First-principles data

DFT (PBEsol) predicts that substitutional Al on the Co site (Al<sub>Co</sub>) (6-fold site) in tetragonal Co3 S4 [I4<sub>1</sub>/amd, #141] (1 in 12) (remark: doubtful: the cells may differ in a second way, such as a distortion that only some of them made, so their differences needn't come from the stated change) has a substitution energy of -0.48 eV.
rVV10 predicts that tetragonal Mg1 O2 Pb1 [P4mm, #99] has a hole mass (harmonic mean over directions) of 1.193 m_e.
DFT (PBEsol) gives a neutral Li interstitial defect (Li<sub>i</sub>) in tetragonal B1 O4 Sb1 [I-4, #82] (24-atom cell, from the pure elements) a formation energy of -2.76 eV.
optB88-vdW predicts that a neutral missing Cu atom (V<sub>Cu</sub>) in rhombohedral Cr1 Cu1 S2 [R3m, #160] (28-atom cell) has a net spin moment of the cell of 20 μB and a largest spin moment on one atom of 2.739 μB.
DFT (PBEsol) predicts that tetragonal ordered Zr<sub>0.5</sub>Ti<sub>0.5</sub>O<sub>2</sub> [I4<sub>1</sub>/a, #88] has a density of 5.293 g/cm³, a mean distance to the nearest neighbour of 1.894 Å, a lattice constant a of 4.947 Å, a lattice constant c of 10.41 Å, a mean distance from Zr to its 4 nearest neighbours of 2.139 Å and a mean distance from Ti to its 4 nearest neighbours of 1.845 Å. In experiments on Zr0.5Ti0.5O2 (orthorhombic, Pbcn), the density is 5.15 g/cm³ (theoretical density from unit cell).
PET-OMAD-S (machine-learned potential) predicts that the (100) surface of Sr2ZrTiO6 [I4/m] (11.2 Å film) has a surface energy of 1.07 J/m2.
DFT (PBEsol) gives monoclinic ordered ZnS<sub>0.8</sub>Se<sub>0.2</sub> (010) [Cm, #8] (3.8 Å film) an electron affinity of 3.25 eV.
SevenNet-l3i5 (machine-learned potential) gives tetragonal Fe1 Ni3 Pt4 [P-4m2, #115] a volume of 13.3 Å³/atom.
r2SCAN meta-GGA predicts that rhombohedral ordered In<sub>0.5</sub>Al<sub>0.5</sub>N (11-20) [R3m, #160] (8.3 Å film) has a surface energy of 1.60 J/m2.
DFT-LDA gives the (100) face of stishovite (SiO<sub>2</sub>) (6.3 Å film) a calculated band gap of 4.50 eV. When bulk SiO2 (P42/mnm) is measured, the optical gap is 8.75 eV (single crystal, 290 K, optical absorption threshold).
r2SCAN meta-GGA gives the (110) surface of anatase TiO2 [I41/amd] (6.7 Å film) a calculated smallest direct gap of 2.579 eV. Experiment gives bulk TiO2 (anatase, I41/amd) a smallest direct gap of 3.5 eV.
WC gives the (001) surface of PdNiGe [P4/nmm] (18.9 Å film) (remark: doubtful: it includes the strain energy of another functional's geometry) a surface energy of 1.35 J/m2.
DFT-LDA predicts that orthorhombic Co1 Rh1 (100) [Pmmn, #59] (7.8 Å film) has a density of states within about 0.2 eV of the Fermi level of 1.814 states/eV per atom, a spin polarisation near the Fermi level of -16.37 % and a largest spin moment on one atom of 1.676 μB.
rev-vdW-DF2 gives monoclinic S3 Se2 Te1 W3 [Cm, #8] (remark: without LO-TO splitting) a highest zone-center phonon of 400 cm-1.
DFT (PBEsol) predicts that rhombohedral C1 N1 Zr2 (11-20) [R-3m, #166] (9.8 Å film) has a surface energy of 3.25 J/m2.
r2SCAN+D3(BJ) gives tetragonal ordered Mo<sub>0.25</sub>W<sub>0.75</sub>S<sub>3</sub> [P4, #75] a hole mass (harmonic mean over directions) of 1.634 m_e.